Simulation summary

- Mg<sub>2</sub>AlNO<sub>2</sub> [Cmc2<sub>1</sub>]: r²SCAN CBM effective mass 0.33 m_0
- Mg<sub>2</sub>OS [Cm]: r²SCAN theoretical smallest valence-to-conduction band gap at the same k-point 2.922 eV
- TaNi<sub>5</sub> [Cmmm], biaxially strained by -2.25% in the (001) plane: EAM (force field) cell volume per atom 11.3 Å³/atom
- ZrAuAl [P-6m2]: HSE second-order elastic constant C<sub>33</sub> 198.3 GPa, second-order elastic constant C<sub>44</sub> 90.71 GPa, frequency of the highest optical mode at Γ in the computed cell 335.3 cm-1, Poisson's ratio (Voigt–Reuss–Hill average) 0.251, aggregate compressional wave velocity V<sub>P</sub> 5.112 km/s, polycrystalline transverse sound velocity 2.948 km/s
- Pd2SiGeS8 [P-1]: PET-OMAD-S+D3(BJ) (machine-learned potential) cell volume per atom 17.3 Å³/atom
- ZrWVN<sub>2</sub> [Cc]: GGA-PBEsol compression modulus 288 GPa
- Ba<sub>2</sub>MgIn<sub>3</sub> [Cm]: HISS theoretical E<sub>g</sub> 0.00 eV
- CdAu2Al [P4/mmm]: GGA-PBEsol second-order elastic constant C<sub>13</sub> 117.0 GPa, second-order elastic constant C<sub>33</sub> 133.0 GPa, second-order elastic constant C<sub>44</sub> 37.31 GPa, ħω_p (directional average) 7.625 eV, in-plane Drude plasma frequency 7.794 eV, intraband plasma frequency ω<sub>p</sub> (E ∥ c) 7.276 eV
- Y<sub>3</sub>Mg<sub>2</sub>In [P4/mmm]: GGA-PBEsol ΔE<sub>f</sub> -0.27 eV per atom
- Ca<sub>2</sub>PdCuN<sub>2</sub> [Pmmm]: PET-OMat-S (machine-learned potential) compression modulus 94 GPa
- Cr2MoSi [Ama2]: MACE-MPA-0 (machine-learned potential) polycrystalline shear modulus in the Voigt-Reuss-Hill approximation 118.7 GPa, Hill Young's modulus E<sub>H</sub> 305.8 GPa, frequency of the highest optical mode at Γ in the computed cell 309.7 cm-1, E<sub>mix</sub> (ref. Mo<sub>3</sub>Si and Cr<sub>3</sub>Si, both Pm-3n) 74.55 meV atom⁻¹, Poisson's ratio (Voigt–Reuss–Hill average) 0.288, aggregate compressional wave velocity V<sub>P</sub> 7.288 km/s
- MgSc<sub>2</sub>SnO<sub>6</sub> [R3]: GGA-PBEsol theoretical smallest valence-to-conduction band gap at the same k-point 3.780 eV
- VNi [P21/m]: HSE12s cell volume per atom 11.4 Å³/atom
- CrVO4-type gallium orthophosphate [Cmcm]: r²SCAN lowest Γ-point phonon frequency excluding acoustic modes (imaginary reported as negative) 114.9 cm-1, mean high-frequency relative permittivity 3.096, static refractive index n(0) averaged over directions 1.760 [experimental value: GaPO4 (P3121): electronic permittivity = 2.57 (optical); GaPO4 (quartz type, P3121): refractive index = 1.603 (at 589 nm)]
- Mg<sub>4</sub>PdAl [I422]: LDA (remark: doubtful: it includes the strain energy of another functional's geometry) ΔE<sub>f</sub> -0.31 eV per atom
- ReB<sub>3</sub> (rhenium triboride) [R-3m]: BLYP cell volume per atom 9.5 Å³/atom
- TiZn<sub>3</sub> [P6<sub>3</sub>/mmc]: LDA electronic density of states near the Fermi level (within about 0.2 eV) 0.510 states/eV per atom
- Co<sub>2</sub>GaGe [Fm-3m], (001)-plane biaxial strain: +4.5%, cell clamped out of plane: rev-vdW-DF2 total magnetic moment per atom 0.31 μB/atom
- VPtS<sub>3</sub>Te [P3m1], at the lattice parameters of SnPtS<sub>3</sub>Te: r2SCAN+rVV10 total magnetic moment per atom 0.22 μB/atom
- HfZr<sub>2</sub>Pt<sub>3</sub>Zn<sub>3</sub> [Amm2]: PET-OMat-S (machine-learned potential) compression modulus 145 GPa
- Cs<sub>2</sub>AgCl [R3m]: GGA-PBEsol harmonic mean of the directional hole effective masses 1.919 m_0, polycrystalline shear modulus in the Voigt-Reuss-Hill approximation 4.00 GPa, Hill Young's modulus E<sub>H</sub> 10.59 GPa, second-order elastic constant C<sub>11</sub> 12.74 GPa, second-order elastic constant C<sub>12</sub> 7.80 GPa
- Al4PAs3 [Amm2], at 4 GPa: SCAN0 theoretical smallest valence-to-conduction band gap at the same k-point 2.886 eV
- tetragonal LuAs2O4Cl [P4/mmm], on the lattice of LuSb2O4Cl: HSE ⟨d<sub>NN</sub>⟩ 2.264 Å, avg. NN distance at the As site (4 neighbors) 2.068 Å
- MgScAgNi [F-43m]: r2SCAN+rVV10 ΔE<sub>f</sub> -0.22 eV per atom
- Ta<sub>2</sub>Cu [P2<sub>1</sub>/m]: PET-MAD-S 1.6 (machine-learned potential) cell volume per atom 15.9 Å³/atom
- B<sub>2</sub>NP [I-42d]: GGA-PBEsol second-order elastic constant C<sub>13</sub> 126.2 GPa, second-order elastic constant C<sub>33</sub> 462.4 GPa, second-order elastic constant C<sub>44</sub> 258.8 GPa, Poisson's ratio (Voigt–Reuss–Hill average) 0.146, Vickers hardness H<sub>V</sub> from an empirical formula 34.01 GPa, aggregate compressional wave velocity V<sub>P</sub> 12.93 km/s
- Ca<sub>2</sub>InGaP<sub>2</sub> [P4mm], under an applied pressure of 3 GPa: r2SCAN+SOC electronic density of states near the Fermi level (within about 0.2 eV) 0.235 states/eV per atom
- SbGaS3 [R3c]: PET-OMat-S (machine-learned potential) frequency of the highest optical mode at Γ in the computed cell 314.1 cm-1
- MnZnSe<sub>2</sub> [P-4m2]: r2SCAN+rVV10 (remark: not the ground state) compression modulus 26 GPa [experimental value: Zn0.5Mn0.5Se (alloy): bulk modulus = 55 GPa (ultrasonic)]
- BaSr<sub>2</sub>AlO [P4/mmm]: r²SCAN mass per unit volume 4.034 g/cm3, ⟨d<sub>NN</sub>⟩ 2.829 Å, length of lattice vector a 5.165 Å, unit cell dimension c 5.486 Å, avg. NN distance at the Al site (12 neighbors) 3.729 Å
- Ta<sub>2</sub>RuNi [P4/mmm]: HSE theoretical E<sub>g</sub> 0.00 eV
- CaY<sub>2</sub>Ag<sub>2</sub>Au [I4mm]: GGA-PBEsol ΔE<sub>f</sub> -0.51 eV per atom